Calculations on NaScSe2 (P-3m1) with PBEsol on HSE06 bands+SOC yield a direction-averaged μ<sub>e</sub> at 300 K of 14.45 cm²/Vs, an electron mobility in the ab plane at 300 K of 19.82 cm²/Vs, a μ<sub>n</sub> (∥ c, T = 300 K) of 3.705 cm²/Vs, a Tr(μ<sub>h</sub>)/3 at T = 300 K of 53.63 cm²/Vs, a basal-plane μ<sub>p</sub> at 300 K of 75.98 cm²/Vs and a c-axis hole mobility at 300 K of 8.935 cm²/Vs.
Calculations on GeSiC2 (P-4m2) with PBEsol on HSE06 bands+SOC (remark: doubtful) yield a direction-averaged μ<sub>e</sub> at 300 K of 1398 cm²/Vs, an electron mobility in the ab plane at 300 K of 1055 cm²/Vs, a Tr(μ<sub>h</sub>)/3 at T = 300 K of 394.3 cm²/Vs, a basal-plane μ<sub>p</sub> at 300 K of 397.4 cm²/Vs and a c-axis hole mobility at 300 K of 388.2 cm²/Vs.
With PBEsol on HSE06 bands+SOC, we obtain for Al2 As2 B1 P1 (P3m1, No. 156) (+1% biaxial strain parallel to (0001)) a direction-averaged μ<sub>e</sub> at 300 K of 669.9 cm²/Vs, an average electron mobility μ<sub>e</sub> parallel to the strain plane at 300 K of 875.9 cm²/Vs, an electron drift mobility at 300 K, perpendicular to the strain plane of 258.0 cm²/Vs, a Tr(μ<sub>h</sub>)/3 at T = 300 K of 305.4 cm²/Vs, an average hole mobility in the strained plane at 300 K of 387.7 cm²/Vs and a hole mobility μ<sub>h</sub> normal to the plane of strain at 300 K of 140.8 cm²/Vs.
Calculations on In2 P2 Sr1 (R-3m, No. 166) with PBEsol on HSE06 bands+SOC yield a direction-averaged μ<sub>e</sub> at 300 K of 1646 cm²/Vs, an electron mobility in the ab plane at 300 K of 1568 cm²/Vs, a μ<sub>n</sub> (∥ c, T = 300 K) of 1802 cm²/Vs, a Tr(μ<sub>h</sub>)/3 at T = 300 K of 472.6 cm²/Vs and a c-axis hole mobility at 300 K of 984.3 cm²/Vs.
With PBEsol on HSE06 bands+SOC, we obtain for B1 ZnO (strained +3.6% in shear between [110] and [001]) a direction-averaged μ<sub>e</sub> at 300 K of 410.2 cm²/Vs. Experimentally, unstrained ZnO (wurtzite, P63mc) has an electron mobility of 200 cm²/(V s) (bulk).
Calculations on 1T-ZrSe<sub>2</sub> with PBEsol on HSE06 bands+SOC yield a direction-averaged μ<sub>e</sub> at 300 K of 41.53 cm²/Vs, an electron mobility in the ab plane at 300 K of 50.87 cm²/Vs, a μ<sub>n</sub> (∥ c, T = 300 K) of 22.85 cm²/Vs, a Tr(μ<sub>h</sub>)/3 at T = 300 K of 69.54 cm²/Vs, a basal-plane μ<sub>p</sub> at 300 K of 57.16 cm²/Vs and a c-axis hole mobility at 300 K of 94.30 cm²/Vs.
With PBEsol on HSE06 bands+SOC, we obtain for Ga1 In1 O4 Zn1 (R3m, No. 160) (-1% biaxial strain parallel to (11-20)) a direction-averaged μ<sub>e</sub> at 300 K of 323.6 cm²/Vs, an average electron mobility μ<sub>e</sub> parallel to the strain plane at 300 K of 311.1 cm²/Vs and an electron drift mobility at 300 K, perpendicular to the strain plane of 348.5 cm²/Vs. As measured, Ga1 In1 O4 Zn1 (amorphous) has an electron mobility of 2.5 cm²/(V s) (Hall mobility, low-quality film (low laser fluence), as deposited, 3-5e19 carriers per cm3).
Calculations on Sc2CS (R3m) (+1% biaxial strain in the (0001) plane) with PBEsol on HSE06 bands+SOC (remark: doubtful) yield a direction-averaged μ<sub>e</sub> at 300 K of 381.4 cm²/Vs, an average electron mobility μ<sub>e</sub> parallel to the strain plane at 300 K of 466.4 cm²/Vs, a Tr(μ<sub>h</sub>)/3 at T = 300 K of 104.5 cm²/Vs, an average hole mobility in the strained plane at 300 K of 16.82 cm²/Vs and a hole mobility μ<sub>h</sub> normal to the plane of strain at 300 K of 279.8 cm²/Vs.
Calculations on Si5 Sn1 (I-4m2, No. 119) (ε_[001] = +3%, uniaxial) with PBEsol on HSE06 bands+SOC (remark: doubtful) yield a direction-averaged μ<sub>e</sub> at 300 K of 1275 cm²/Vs, a μ<sub>e</sub> along the stress axis at 300 K of 1743 cm²/Vs, a μ<sub>n</sub> (⊥ stress, avg., 300 K) of 1041 cm²/Vs and a longitudinal hole mobility μ<sub>h</sub> (along the stress, T = 300 K) of 4210 cm²/Vs.
With PBEsol on HSE06 bands+SOC, we obtain for ordered Sc<sub>0.75</sub>Ga<sub>0.25</sub>N (I4/mmm, No. 139) (external pressure of 10 GPa) a direction-averaged μ<sub>e</sub> at 300 K of 431.1 cm²/Vs, an electron mobility in the ab plane at 300 K of 582.2 cm²/Vs, a μ<sub>n</sub> (∥ c, T = 300 K) of 128.8 cm²/Vs, a Tr(μ<sub>h</sub>)/3 at T = 300 K of 214.6 cm²/Vs, a basal-plane μ<sub>p</sub> at 300 K of 236.5 cm²/Vs and a c-axis hole mobility at 300 K of 170.9 cm²/Vs.
With PBEsol on HSE06 bands+SOC, we obtain for ScInN2 (P-4m2) a direction-averaged μ<sub>e</sub> at 300 K of 682.4 cm²/Vs, an electron mobility in the ab plane at 300 K of 744.2 cm²/Vs, a μ<sub>n</sub> (∥ c, T = 300 K) of 558.7 cm²/Vs, a μ<sub>e</sub> along the stress axis at 300 K of 558.7 cm²/Vs, a μ<sub>n</sub> (⊥ stress, avg., 300 K) of 744.2 cm²/Vs and a Tr(μ<sub>h</sub>)/3 at T = 300 K of 44.85 cm²/Vs.
Calculations on Al1 B3 N4 (P-43m, No. 215) (ε_[110] = -1.5%, uniaxial) with PBEsol on HSE06 bands+SOC yield a direction-averaged μ<sub>e</sub> at 300 K of 883.2 cm²/Vs, a μ<sub>e</sub> along the stress axis at 300 K of 761.4 cm²/Vs, a μ<sub>n</sub> (⊥ stress, avg., 300 K) of 944.1 cm²/Vs, a Tr(μ<sub>h</sub>)/3 at T = 300 K of 257.1 cm²/Vs, a longitudinal hole mobility μ<sub>h</sub> (along the stress, T = 300 K) of 504.5 cm²/Vs and a μ<sub>p</sub> (⊥ stress, avg., 300 K) of 133.3 cm²/Vs.
With PBEsol on HSE06 bands+SOC, we obtain for Se (P3<sub>1</sub>21, No. 152) a direction-averaged μ<sub>e</sub> at 300 K of 534.0 cm²/Vs, an electron mobility in the ab plane at 300 K of 385.9 cm²/Vs, a μ<sub>n</sub> (∥ c, T = 300 K) of 830.1 cm²/Vs, a Tr(μ<sub>h</sub>)/3 at T = 300 K of 73.27 cm²/Vs, a basal-plane μ<sub>p</sub> at 300 K of 48.55 cm²/Vs and a c-axis hole mobility at 300 K of 122.7 cm²/Vs. Experiment gives it an electron mobility of 2 cm²/(V s) (293 K), a hole mobility of 5 cm²/(V s) (trigonal, approximate value), a hole mobility of 0.15 cm²/(V s) (trigonal, single crystal, 1e+14 carriers per cm³, 298 K, Hall mobility, approximate, thermally activated mobility, not lattice-limited, Hall effect and conductivity) and a hole mobility of 28 cm²/(V s) (single crystal, along c, 300 K, magnetoconductivity up to 30 kG).
Calculations on Be1 Se1 Te1 Zn1 (R3m, No. 160) with PBEsol on HSE06 bands+SOC (remark: doubtful) yield a direction-averaged μ<sub>e</sub> at 300 K of 717.8 cm²/Vs, an electron mobility in the ab plane at 300 K of 709.2 cm²/Vs, a μ<sub>n</sub> (∥ c, T = 300 K) of 734.8 cm²/Vs, a μ<sub>e</sub> along the stress axis at 300 K of 709.2 cm²/Vs, a μ<sub>n</sub> (⊥ stress, avg., 300 K) of 722.0 cm²/Vs and a Tr(μ<sub>h</sub>)/3 at T = 300 K of 203.8 cm²/Vs.
Calculations on Ga1 In1 N3 Sc1 (P3m1, No. 156) (ε_[0001] = +1.5%, uniaxial) with PBEsol on HSE06 bands+SOC yield a direction-averaged μ<sub>e</sub> at 300 K of 288.8 cm²/Vs, a μ<sub>e</sub> along the stress axis at 300 K of 319.1 cm²/Vs, a μ<sub>n</sub> (⊥ stress, avg., 300 K) of 273.6 cm²/Vs, a Tr(μ<sub>h</sub>)/3 at T = 300 K of 61.80 cm²/Vs, a longitudinal hole mobility μ<sub>h</sub> (along the stress, T = 300 K) of 32.04 cm²/Vs and a μ<sub>p</sub> (⊥ stress, avg., 300 K) of 76.69 cm²/Vs.
With PBEsol on HSE06 bands+SOC, we obtain for Ge1 Nb1 Rh1 (F-43m, No. 216) a direction-averaged μ<sub>e</sub> at 300 K of 930.6 cm²/Vs, a μ<sub>e</sub> along the stress axis at 300 K of 930.6 cm²/Vs, a μ<sub>n</sub> (⊥ stress, avg., 300 K) of 930.6 cm²/Vs, a Tr(μ<sub>h</sub>)/3 at T = 300 K of 260.3 cm²/Vs, a longitudinal hole mobility μ<sub>h</sub> (along the stress, T = 300 K) of 260.3 cm²/Vs and a μ<sub>p</sub> (⊥ stress, avg., 300 K) of 260.3 cm²/Vs.
With PBEsol on HSE06 bands+SOC, we obtain for 2H-WS<sub>2</sub> (+1.5% biaxial strain parallel to (0001)) a direction-averaged μ<sub>e</sub> at 300 K of 394.5 cm²/Vs, an average electron mobility μ<sub>e</sub> parallel to the strain plane at 300 K of 591.6 cm²/Vs, an electron drift mobility at 300 K, perpendicular to the strain plane of 0.269 cm²/Vs, a Tr(μ<sub>h</sub>)/3 at T = 300 K of 1196 cm²/Vs, an average hole mobility in the strained plane at 300 K of 1435 cm²/Vs and a hole mobility μ<sub>h</sub> normal to the plane of strain at 300 K of 717.5 cm²/Vs.
With PBEsol on HSE06 bands+SOC, we obtain for Ag1 S2 Sc1 (P3m1, No. 156) a direction-averaged μ<sub>e</sub> at 300 K of 21.41 cm²/Vs, an electron mobility in the ab plane at 300 K of 21.88 cm²/Vs and a μ<sub>n</sub> (∥ c, T = 300 K) of 20.47 cm²/Vs.
With PBEsol on HSE06 bands+SOC, we obtain for ordered Ge<sub>0.5</sub>Si<sub>0.5</sub>O<sub>2</sub> (Cmmm, No. 65) (+1.6% biaxial strain parallel to (010)) a direction-averaged μ<sub>e</sub> at 300 K of 405.7 cm²/Vs, an average electron mobility μ<sub>e</sub> parallel to the strain plane at 300 K of 429.2 cm²/Vs and an electron drift mobility at 300 K, perpendicular to the strain plane of 358.7 cm²/Vs.
Calculations on Al1 In2 N3 (I-4m2, No. 119) (-0.75% biaxial strain parallel to (001)) with PBEsol on HSE06 bands+SOC yield a direction-averaged μ<sub>e</sub> at 300 K of 1543 cm²/Vs, an average electron mobility μ<sub>e</sub> parallel to the strain plane at 300 K of 1625 cm²/Vs, an electron drift mobility at 300 K, perpendicular to the strain plane of 1380 cm²/Vs, a Tr(μ<sub>h</sub>)/3 at T = 300 K of 77.32 cm²/Vs, an average hole mobility in the strained plane at 300 K of 79.68 cm²/Vs and a hole mobility μ<sub>h</sub> normal to the plane of strain at 300 K of 72.62 cm²/Vs.
Calculations on monoclinic InSe (C2/m) with PBEsol on HSE06 bands+SOC yield a direction-averaged μ<sub>e</sub> at 300 K of 182.2 cm²/Vs and a Tr(μ<sub>h</sub>)/3 at T = 300 K of 142.4 cm²/Vs. When InSe (hexagonal) is measured, the electron mobility is 900 cm²/(V s). When InSe (phase not stated) is measured, the hole mobility is 5 cm²/(V s).
With PBEsol on HSE06 bands+SOC, we obtain for Ga3NP2 (I-4m2) (-2% uniaxial strain along [001]) a direction-averaged μ<sub>e</sub> at 300 K of 1731 cm²/Vs, a μ<sub>e</sub> along the stress axis at 300 K of 2077 cm²/Vs, a μ<sub>n</sub> (⊥ stress, avg., 300 K) of 1558 cm²/Vs, a Tr(μ<sub>h</sub>)/3 at T = 300 K of 199.6 cm²/Vs, a longitudinal hole mobility μ<sub>h</sub> (along the stress, T = 300 K) of 147.2 cm²/Vs and a μ<sub>p</sub> (⊥ stress, avg., 300 K) of 225.7 cm²/Vs.
With PBEsol on HSE06 bands+SOC, we obtain for N2 Si1 Zn1 (P3m1, No. 156) (ε_[11-20] = -0.75%, uniaxial) a direction-averaged μ<sub>e</sub> at 300 K of 497.1 cm²/Vs, a μ<sub>e</sub> along the stress axis at 300 K of 518.4 cm²/Vs, a μ<sub>n</sub> (⊥ stress, avg., 300 K) of 486.4 cm²/Vs, a Tr(μ<sub>h</sub>)/3 at T = 300 K of 37.11 cm²/Vs, a longitudinal hole mobility μ<sub>h</sub> (along the stress, T = 300 K) of 67.94 cm²/Vs and a μ<sub>p</sub> (⊥ stress, avg., 300 K) of 21.70 cm²/Vs.
With PBEsol on HSE06 bands+SOC, we obtain for Rh1 Sb1 Zr1 (F-43m, No. 216) (+1.5% biaxial strain parallel to (110)) a direction-averaged μ<sub>e</sub> at 300 K of 29.09 cm²/Vs, an average electron mobility μ<sub>e</sub> parallel to the strain plane at 300 K of 30.12 cm²/Vs, an electron drift mobility at 300 K, perpendicular to the strain plane of 27.03 cm²/Vs, a Tr(μ<sub>h</sub>)/3 at T = 300 K of 241.9 cm²/Vs, an average hole mobility in the strained plane at 300 K of 169.1 cm²/Vs and a hole mobility μ<sub>h</sub> normal to the plane of strain at 300 K of 387.4 cm²/Vs.
With PBEsol on HSE06 bands+SOC, we obtain for In2 N3 Sc1 (P3m1, No. 156) (-2% biaxial strain parallel to (0001)) a direction-averaged μ<sub>e</sub> at 300 K of 942.9 cm²/Vs, an average electron mobility μ<sub>e</sub> parallel to the strain plane at 300 K of 995.4 cm²/Vs, an electron drift mobility at 300 K, perpendicular to the strain plane of 838.1 cm²/Vs, a Tr(μ<sub>h</sub>)/3 at T = 300 K of 34.55 cm²/Vs, an average hole mobility in the strained plane at 300 K of 49.92 cm²/Vs and a hole mobility μ<sub>h</sub> normal to the plane of strain at 300 K of 3.827 cm²/Vs.
With PBEsol on HSE06 bands+SOC, we obtain for rhombohedral Al<sub>4</sub>C<sub>3</sub> (R-3m, No. 166) (-0.75% biaxial strain parallel to (11-20)) a direction-averaged μ<sub>e</sub> at 300 K of 251.7 cm²/Vs, an average electron mobility μ<sub>e</sub> parallel to the strain plane at 300 K of 130.8 cm²/Vs, an electron drift mobility at 300 K, perpendicular to the strain plane of 493.5 cm²/Vs, a Tr(μ<sub>h</sub>)/3 at T = 300 K of 43.73 cm²/Vs, an average hole mobility in the strained plane at 300 K of 51.54 cm²/Vs and a hole mobility μ<sub>h</sub> normal to the plane of strain at 300 K of 28.12 cm²/Vs.
Calculations on GaAlN2 (P4/nmm) (+1.6% biaxial strain in the (001) plane) with PBEsol on HSE06 bands+SOC yield a direction-averaged μ<sub>e</sub> at 300 K of 559.3 cm²/Vs, an average electron mobility μ<sub>e</sub> parallel to the strain plane at 300 K of 679.0 cm²/Vs, an electron drift mobility at 300 K, perpendicular to the strain plane of 319.9 cm²/Vs, a Tr(μ<sub>h</sub>)/3 at T = 300 K of 108.7 cm²/Vs, an average hole mobility in the strained plane at 300 K of 104.4 cm²/Vs and a hole mobility μ<sub>h</sub> normal to the plane of strain at 300 K of 117.2 cm²/Vs. Measurements on Al0.5Ga0.5N (alloy, P63mc) find an electron mobility of 74 cm²/(V s) (film, 4.4e+18 carriers per cm³, n-type, Si-In co-doped). Measurements on Al0.5Ga0.5N (alloy, wurtzite, P63mc) find a hole mobility of 2.7 cm²/(V s) (film, 2.2e+17 carriers per cm³, p-type, Mg-doped, on AlN/sapphire template).